Formula & Symmetry & Case & lab value & Functional & Remark & Result \\
\hline
rhombohedral La$_{4}$Rh$_{2}$Br$_{3}$ & No. 166 & (0001) slab & - & r2SCAN+D4 & - & work function Φ 4.89 eV \\
monoclinic iron(III) phosphate & - & - & - & r2SCAN+U, with HSE06's ε∞ & - & low-frequency dielectric constant 7.7 \\
BaLaCuO2(BO3) & P4bm & gap: HSE06, wavelength: 274, period: 76, width: 23, height: 113 & - & Meep, on r2SCAN with the gap of HSE06 & - & extinction ratio of the wire-grid polariser at a wavelength of 274 nm 3.2 dB; wire grid polarizer transmission (274 nm) 74 % \\
tetragonal La$_{6}$Ir$_{3}$Sn & No. 140 & - & - & r2SCAN & - & E$_{f}$ -0.76 eV/atom \\
marcasite-type iron diphosphide & No. 58 & - & - & r2SCAN & - & ε$_{elec}$ from r2SCAN 18.27 \\
Sc5BSe4 & R-3m & - & - & r2SCAN+rVV10 & - & E$_{f}$ -1.55 eV/atom \\
orthorhombic Zr$_{2}$Co$_{2}$Zn & No. 71 & - & - & r2SCAN & - & E$_{f}$ -0.27 eV/atom \\
tetragonal ZrCu$_{2}$Al$_{5}$ & No. 139 & - & - & r2SCAN & - & calculated E$_{g}$ 0.00 eV \\
cubic NiGaSn & No. 216 & - & - & r2SCAN & - & intermediate principal plasma energy normalized to the largest 1; solar absorptivity of a planar surface 34 %; visible light transmittance of a film 200 nm thick 0.00 %; −ε′/ε″ (555 nm) 0.00; R(555 nm) 56 %; reflectivity difference ΔR between polarisations at λ = 555 nm 0 points \\
Lu2Ni12As7 & P-6 & - & - & r2SCAN & - & E$_{f}$ -0.53 eV/atom \\
orthorhombic YMoO$_{3}$ & No. 62 & - & - & r2SCAN & - & cell volume per atom 12.1 Å^3/atom \\
hexagonal Ti$_{2}$SnN & No. 194 & - & - & r2SCAN & - & calculated E$_{g}$ 0.00 eV \\
olivine-type LiScSiO$_{4}$ & - & - & - & r2SCAN+rVV10 & - & net spin moment 0.00 Bohr magnetons per atom \\
TiRh2 & Pnma & - & - & r2SCAN & - & E$_{f}$ -0.79 eV/atom \\
cubic Pr$_{3}$InO & No. 221 & - & - & r2SCAN+rVV10 & - & intermediate principal plasma energy normalized to the largest 1; solar absorptivity of a planar surface 44 %; visible light transmittance of a film 200 nm thick 0.00 %; −ε′/ε″ (555 nm) 0.27; R(555 nm) 60 %; reflectivity difference ΔR between polarisations at λ = 555 nm 0 points \\
tetragonal ordered Sr$_{0.5}$Ca$_{0.5}$Cl$_{2}$ & No. 88 & - & - & Boltzmann equation in r2SCAN+rVV10 & - & mean fractional phonon linewidth ⟨Γ/ω⟩ at T = 300 K from vdW-corrected r²SCAN 11.2 % \\
La2GeSi2 & Cmcm & - & - & r2SCAN & - & bulk modulus 73 GPa \\
Ba3In4O9 & R32 & - & - & perturbation theory (r2SCAN) & - & ε$_{inf}$ specified in the AMSET settings 4.3 \\
GaAl3P4 & P-43m & (210) surface & - & r2SCAN & - & specific surface energy 1.42 J/m² \\
cubic Mn$_{7}$Fe & No. 229 & - & - & r2SCAN & - & net spin moment 0.61 Bohr magnetons per atom \\
orthorhombic KSn$_{3}$As$_{3}$ & No. 62 & - & - & r2SCAN+rVV10 & - & net spin moment 0.00 Bohr magnetons per atom \\
tetragonal AgZn$_{2}$GaSe$_{4}$ & No. 121 & - & - & r2SCAN+rVV10 & - & modulus of elasticity in shear 23 GPa; E-modulus 62 GPa \\
LiPN2 & I-42d & temperature: 300 & - & Boltzmann equation in PET-MAD, on a structure that the potential relaxed and DFT didn't & - & mean lattice thermal conductivity κ$_{L}$ at 300 K (BTE, machine learning potential) 39.86 W/m-K; largest principal value of the lattice thermal conductivity tensor at 300 K (machine learning interatomic potential, phonon BTE) 42.37 W/m-K; lattice contribution to the thermal conductivity at 300 K, minimized over direction (Boltzmann equation, ML interatomic potential) 38.61 W/m-K; κ$_{ph}$ anisotropy ratio (max/min, 300 K, MLFF + BTE) 1.10; mean lattice contribution to the thermal conductivity at 300 K with all elements monoisotopic (Boltzmann equation, machine-learnt potential) 41.72 W/m-K; mode-averaged relative phonon linewidth ⟨Γ/ω⟩ (MLFF + BTE, 300 K) 0.54 % \\
NiSiO3 & C2/c & (100) surface & - & r2SCAN+U & - & specific surface energy 1.30 J/m² \\
InTi3N2 & P63/mmc & - & - & r2SCAN & - & net spin moment 0.00 Bohr magnetons per atom \\
hexagonal HoMn$_{2}$ & No. 194 & - & saturation moment per atom 2.5 μB (C14 hexagonal Laves, 4 K, net of Ho and Mn sublattices, neutron profile refinement) & r2SCAN & 4f moments left out & net spin moment 0.00 Bohr magnetons per atom \\
tetragonal lithium yttrium fluoride & No. 88 & - & bulk modulus 81 GPa (Voigt average of ultrasonic elastic constants) & r2SCAN & - & bulk modulus 87 GPa \\
CaHo2Zn3 & P4/mmm & (110) surface & - & r2SCAN & - & specific surface energy 1.04 J/m² \\
orthorhombic AgZn$_{2}$F$_{5}$ & No. 63 & - & - & r2SCAN & - & modulus of elasticity in shear 21 GPa; E-modulus 58 GPa \\
tetragonal Y$_{2}$BiO$_{2}$ & No. 139 & - & - & PBEsol & - & E$_{f}$ -2.78 eV/atom \\
cubic K$_{2}$Sn$_{2}$O$_{3}$ & - & - & K2Sn2O3 (rhombohedral, R-3m): density 3.98 g/cm³ & r2SCAN+rVV10 & - & D$_{calc}$ 4.26 g/cm^3; E$_{hull}$ (compound itself excluded from the hull) -50 meV/atom; cohesive energy (E$_{coh}$) 4.11 eV/atom \\
rhombohedral Ho$_{6}$BiO$_{12}$ & No. 148 & - & - & r2SCAN & 4f moments left out & maximum local magnetic moment 0.16 μ_B; net magnetization 0.04 T; absolute DOS spin polarization at E$_{F}$ 100 %; energy advantage of parallel spin alignment over the best alternative arrangement 14 meV per magnetic atom \\